Computed values

## Sr2AlNbO6 (Fm-3m)
B3LYP results
ε(0): 30.1
measured: static permittivity = 18.7 (polycrystal, 90 K, capacitance bridge)

## monoclinic sodium nickelate
r2SCAN+rVV10 results
C33: 221 GPa
C44: 76.4 GPa
C66: 89.5 GPa

## Sc2Co (I4/mcm)
revPBE+D3 results
spin moment of scandium: 0.00 μB
spin moment of cobalt: 0.00 μB

## LaFe4Sb12 (Im-3)
LAK results
spin moment of iron: 2.53 μB

## α-MnAs (P63/mmc)
r²SCAN results
cell length a: 3.751 Å
lattice constant c: 5.710 Å
measured: a = 3.71, c = 5.691 Å (NiAs type, 293 K)

## BaAl4Se7 (Pc)
AM05 results
cell length a: 7.662 Å
length of lattice vector b: 6.565 Å
lattice constant c: 14.800 Å
unit-cell angle β: 121.06 °

## empressite (AgTe)
RPBE results
remark: it relaxed far from the starting structure
enthalpy of formation: -0.05 eV per atom

## neodymium ditelluride (NdTe2) (P4/nmm)
LAK results
enthalpy of formation: -1.30 eV per atom

## ScSI (Pmmn)
LAK results
average volume per atom: 31.2 Å³/atom

## tolbachite (CuCl2) (C2/m)
PBE+D3 results
average volume per atom: 21.7 Å³/atom
measured: volume = 21.92 Å³/atom (diffraction)

## spinel ZFO (Fd-3m)
r2SCAN+rVV10 results
spin moment of iron: 3.89 μB
spin moment of oxygen: 0.10 μB
measured: ordered moment = 3 μB (single crystal, for Fe, 6 K, single-crystal neutron diffraction)

## TaMn2 (P63/mmc)
rVV10 results
average volume per atom: 13.4 Å³/atom
measured: volume = 13.26 Å³/atom (diffraction)

## LiAlSi2O6 (C2/c)
GGA-PBE results
average volume per atom: 10.1 Å³/atom
measured: volume = 9.73 Å³/atom (293 K, diffraction)

## B2 ZrIr
revPBE results
spin moment of iridium: 0.00 μB

## rock-salt uranium(II) oxide
optB88-vdW results
spin moment of uranium: 1.64 μB

## ICl (P21/c)
r2SCAN-L results
average volume per atom: 36.7 Å³/atom
measured: volume = 35.72 Å³/atom (diffraction)

## zinc-blende silver(I) iodide
BLYP results
enthalpy of formation: -0.35 eV per atom
measured: formation enthalpy = -14.91 kcal/mol (zinc blende (γ))

## zinc diarsenide (ZnAs2) (P21/c)
GGA-PBEsol results
cell length a: 9.223 Å
length of lattice vector b: 7.654 Å
lattice constant c: 7.989 Å
unit-cell angle β: 102.53 °
measured: a = 9.287, b = 7.691, c = 8.01 Å (X-ray diffraction, on the paper's own axes)

## cobalt difluoride (CoF2) (P42/mnm)
r2SCANh results
average volume per atom: 11.5 Å³/atom
measured: volume = 11.69 Å³/atom (diffraction)

## rock-salt barium sulphide (Fm-3m)
PET-OMATPES (a learned potential that was trained on r2SCAN), at its own relaxed structure and not DFT's results
enthalpy of formation: -2.47 eV per atom
measured: formation enthalpy = -459 kJ/mol, or -2.38 eV/atom (298 K, thermochemical tables)

## FeB-type lanthanum monosilicide (Pnma)
rVV10 results
magnetic moment: 0.00 μB per atom

## B2 ruthenium monoaluminide (Pm-3m)
GGA-PBE results
G (polycrystalline average): 106 GPa
E (polycrystalline average): 271 GPa
effective isotropic Poisson ratio: 0.279
C11: 317 GPa
C12: 149 GPa
C13: 149 GPa
measured: shear modulus = 106 GPa (polycrystal, experimental column of Table 8), Young's modulus = 267 GPa, Poisson's ratio = 0.28 (polycrystal, experimental column of Table 8)

## NaInSe2 (R-3m), on the r2SCAN structure
QSGW with the vertex results
calculated minimum direct band gap: 2.59 eV

## fluorite-type SrCl2 (Fm-3m)
BLYP results
ω_max(Γ) with LO-TO splitting: 210 cm^-1
longitudinal optical phonon frequency at the Γ point: 210 cm^-1
measured: zone-centre LO phonon = 228 cm⁻¹ (fluorite, single crystal, infrared)